With PBE, we obtain for Ti$_{3}$LuH$_{8}$ [Pm$\bar{3}$m] an E$_{f}$ of -0.49 eV atom⁻¹. With PET-OMAD-S (machine-learned potential), we obtain for L10 GaTi an E$_{f}$ of -0.53 eV atom⁻¹. With PET-OMAD-S (machine-learned potential), we obtain for KCs$_{3}$Cl$_{4}$ [Pm$\bar{3}$m] an E$_{f}$ of -1.98 eV atom⁻¹. Calculations on VFe2Cd [Fm-3m] with LDA yield an E$_{f}$ of 0.23 eV atom⁻¹. Calculations on GaBP$_{2}$ [P3m1] with PBEsol yield an E$_{f}$ of -0.15 eV atom⁻¹. Calculations on YRh3Ga [Pm-3m] with PBEsol yield an E$_{f}$ of -0.11 eV atom⁻¹. With MACE-MPA-0 (machine-learned potential), we obtain for CuMo [P4/mmm] an E$_{f}$ of 0.23 eV atom⁻¹. Calculations on Ba2RuTaO6 [Fm-3m] with LDA yield an E$_{f}$ of -2.99 eV atom⁻¹. With PET-MAD-S 1.6 (machine-learned potential), we obtain for TiZr$_{2}$N [P6$_{3}$/mmc] an E$_{f}$ of -0.92 eV atom⁻¹. In the lab, Cu2TlSe2 (I4/mmm) shows a formation enthalpy of -118.6 kJ/mol (298 K, EMF of cells with a Cu+ solid electrolyte). With LDA, we obtain for Cu$_{2}$TlSe$_{2}$ [I4/mmm] an E$_{f}$ of -0.22 eV atom⁻¹. With PBEsol+D3(BJ), we obtain for Na$_{3}$OI [Pm$\bar{3}$m] an E$_{f}$ of -1.48 eV atom⁻¹. With PBE, we obtain for Al$_{2}$TaTi [P4/mmm] an E$_{f}$ of -0.32 eV atom⁻¹. In experiments on IrSc (Pm-3m), the formation enthalpy is -179.4 kJ/mol (powder, direct synthesis calorimetry). With LDA, we obtain for CsCl-type IrSc an E$_{f}$ of -1.03 eV atom⁻¹. Calculations on MoVTiC$_{2}$ [R3m] with PET-OMat-S (machine-learned potential) yield an E$_{f}$ of -0.51 eV atom⁻¹. With LDA, we obtain for SnCdSeTe [P3m1] an E$_{f}$ of -0.28 eV atom⁻¹. With PBE, we obtain for MAX-phase Ti$_{2}$CGe an E$_{f}$ of -0.85 eV atom⁻¹. Calculations on Ga$_{3}$PAs$_{2}$ [I$\bar{4}$m2] with LDA (remark: doubtful: it includes the strain energy of another functional's geometry) yield an E$_{f}$ of -0.33 eV atom⁻¹. With SCAN, we obtain for NaPCO [R3m] an E$_{f}$ of -0.59 eV atom⁻¹. Calculations on Al$_{3}$SrBa$_{2}$Ge$_{3}$H$_{3}$ [R3] with PET-OMAD-S (machine-learned potential) yield an E$_{f}$ of -0.55 eV atom⁻¹. Experimentally, SnPt3 (Pm-3m) has a formation enthalpy of -200 kJ/mol (give or take 0.022, at 298 K, by direct calorimetry). Calculations on L12 SnPt$_{3}$ [Pm$\bar{3}$m] with PBEsol yield an E$_{f}$ of -0.40 eV atom⁻¹. With MS2, we obtain for antiperovskite Ca3NBi [Pm-3m] (remark: doubtful: it includes the strain energy of another functional's geometry) an E$_{f}$ of -1.04 eV atom⁻¹. Calculations on GaAg$_{2}$Au [P$\bar{6}$m2] with AM05 (remark: doubtful: it includes the strain energy of another functional's geometry) yield an E$_{f}$ of -0.05 eV atom⁻¹. With WC, we obtain for NaNSiO [R3m] an E$_{f}$ of -0.53 eV atom⁻¹. In the lab, BN (F-43m) shows a formation enthalpy of -266.1 kJ/mol, or -1.379 eV/atom (cubic (c-BN), 298 K). With rVV10, we obtain for BN [F-43m] an E$_{f}$ of -1.26 eV atom⁻¹.